We ran r2SCAN+D4 on AlAuS2 in Pccm, #49 and found that its E_f is -0.85 eV atom⁻¹.
We ran r2SCAN on rhombohedral potassium niobate in R3m, #160 (biaxially strained by -1% in the (11-20) plane) and found that its lowest zone-center optical phonon frequency (negative if imaginary) is 176.4 1/cm, its average ε∞ is 4.976 and its n_avg (long-wavelength limit, mean over directions) is 2.231. In the lab, unstrained KNbO3 (Amm2) shows an electronic permittivity of 4.69 and a refractive index of 2.2 (single crystal, at 633 nm).
When PtSrGe3 in I4mm, #107 (under uniaxial strain of +3.6% in the [001] direction) is calculated with HSE06, the D(E) averaged from about 0.2 eV below to about 0.2 eV above EF is 0.256 states/eV per atom, the strain energy per atom is 7.613 meV atom⁻¹ and the applied uniaxial stress (σ > 0 for tension) is 3.377 GPa.
When α-quartz SiO2 in P3221 (+6.75% shear strain between [1-100] and [0001]) is calculated with LDA (remark: without LO-TO splitting), the top zone-centre optical mode is 1138 1/cm. Measurements on unstrained SiO2 (P3221) find a highest zone-centre phonon of 1157 cm⁻¹ (1.5 K, infrared reflectivity fit).
When Al7As2Sb5 in R3m, #160 (under uniaxial strain of +2% in the [11-20] direction) is calculated with PET-OMAD-S (machine-learned potential), the cell volume per atom is 27.5 A^3/atom.
We ran r2SCAN on AuNiPt4 in P4/mmm, #123 (remark: doubtful) and found that its cell volume per atom is 14.9 A^3/atom.
When NiMoZrHf in P4mm, #99 is calculated with r2SCAN+rVV10, the D(E) averaged from about 0.4 eV below to about 0.4 eV above EF is 0.812 states/eV per atom.
We ran r2SCAN on L12 Pd3Fe in Pm-3m, #221 (biaxially strained by +1.5% in the (110) plane) and found that its D(E) averaged from about 0.2 eV below to about 0.2 eV above EF is 0.574 states/eV per atom, its Fermi-surface average of vF is 3.998 10⁵ m/s, its DOS spin polarization near EF is -44.98 %, its largest single-site spin moment (m_max) is 3.594 Bohr magnetons, its strain energy per atom is 6.340 meV atom⁻¹ and its mean biaxial stress (tension positive) is 4.607 GPa. In the lab, unstrained Pd3Fe (Pm-3m) shows an ordered moment of 3 μB (for Fe, atomically ordered, neutron diffraction).
When Al3PAsSb in C222 is calculated with optB88-vdW, the hole effective mass (harmonic mean over directions) is 0.257 m0.
When PbSnGe2Si8 in P1, #1 is calculated with PBEsol (remark: doubtful: it relaxed to a cell whose proportions differ from the given one's by over 8%), the transverse acoustic velocity vT in polycrystalline form is 3.381 km/s and the θD from the mean sound velocity is 393.6 K.
We ran AM05 on ordered MgTe0.25S0.75 in P-43m, #215 and found that its CBM effective mass is 0.30 m0.
When Al2GaScN4 in Pmm2, #25 (biaxially strained by -1% in the (001) plane) is calculated with r2SCAN, the calculated Eg^dir is 3.085 eV.